Calculated properties

[r²SCAN] Pd2Cd5Ag (space group Cmmm): theoretical density = 10.10 g/cm3, mean NN distance = 2.905 Å, a = 6.051 Å, b lattice parameter = 7.875 Å, unit cell dimension c = 6.091 Å, ⟨d⟩ from the Ag site to its 12 NNs = 2.943 Å
[GGA-PBEsol] Ni2CuGa (space group P4/mmm), in the Pt2CuGa lattice (remark: without LO-TO splitting): ω_max(Γ) = 162 1/cm
[r²SCAN+D3(BJ)-ATM] BaSbBiO6 (space group P312): static dielectric constant ε0 = 10
[N12-SX] ordered In0.75Ga0.25P0.75As0.25 (space group Pm): calculated minimum vertical band gap = 1.440 eV
[MACE-MPA-0 (machine-learned potential)] NaIrSSe (space group R3m): volume = 24 A^3/atom
[optB86b-vdW] Ag2BC2 (space group I4/mmm), in the Mg2BC2 lattice: electronic DOS in a window of about ±0.2 eV centered on the Fermi energy = 0.556 states/eV per atom
[PET-OMat-S (machine-learned potential)] B7N4As3 (space group I-4m2) (remark: without LO-TO splitting): ω_max(Γ) = 959 1/cm
[WC] MgZn2O3 (space group Pmm2) (remark: doubtful: it includes the strain energy of another functional's geometry): formation energy from the elements = -2.0 eV/atom
[AM05] Rh2AgGa3 (space group P4/mmm): electronic DOS in a window of about ±0.2 eV centered on the Fermi energy = 0.355 states/eV per atom
[r²SCAN] Ir5Ag (space group P4/mmm): calculated bandgap = 0.0 eV
[GGA-PBEsol] LaAuCuGa (space group R3m) (remark: without LO-TO splitting): ω_max(Γ) = 189 1/cm
[LAK] TiRhAl2 (space group P4mm) (remark: doubtful: it includes the strain energy of another functional's geometry): formation energy from the elements = -0.6 eV/atom
[LDA (VWN)] CaAg2In (space group Fm-3m) (remark: doubtful): avg. Fermi velocity vF = 8.113 10⁵ m/s
[DFT-LDA] ordered Ga0.2Al0.8P0.2As0.8 (space group Imm2) (remark: without LO-TO splitting): ω_max(Γ) = 432 1/cm
[rev-vdW-DF2] rock-salt ScS, [001] axis strained uniaxially by -0.75%: volume = 17 A^3/atom [observed: unstrained ScS (Fm-3m): volume 17.23 Å³/atom (diffraction)]
[PET-OMat-S (machine-learned potential)] MgCd2Zn3O6 (space group R3): elastic stiffness constant C44 = 29.25 GPa, Hill-averaged Poisson ratio = 0.362, isotropic aggregate VP = 5.263 km s⁻¹, shear sound speed (polycrystalline) = 2.451 km s⁻¹, Debye temperature derived from elastic moduli = 342.5 K
[r²SCAN] Hg2Zn3Se4Te (space group R3m), at 4 GPa: a = 4.112 Å, unit cell dimension c = 51.03 Å, theoretical density = 6.937 g/cm3, mean NN distance = 2.486 Å, d_min(Hg–first shell) = 2.581 Å, longest Hg bond length in the first coordination shell = 2.604 Å
[optB88-vdW] HfZnAl2 (space group P4/mmm): volume = 17 A^3/atom
[HSE] famatinite In0.25Ga0.75As: calculated minimum vertical band gap = 0.943 eV [observed: In0.25Ga0.75As (alloy, F-43m): band gap 1.18 eV (film, strained on GaAs, optical measurement)]
[r²SCAN] MgHgS2 (space group R-3m): calculated bandgap = 1.9 eV
[r²SCAN] CaZrSe2 (space group P6_3/mmc): formation energy from the elements = -1.8 eV/atom
[r²SCAN+rVV10] ordered SnS0.75Se0.25Te (space group P3m1): elastic stiffness constant C33 = 29.30 GPa, elastic stiffness constant C44 = 9.66 GPa, Hill-averaged Poisson ratio = 0.292
[DD-PBE0] Sr2ZnAsSb (space group P2_1/m): calculated bandgap = 0.9 eV
[GGA-PBEsol] Zr3VO (space group Pm-3m) (remark: without LO-TO splitting): ω_max(Γ) = 547 1/cm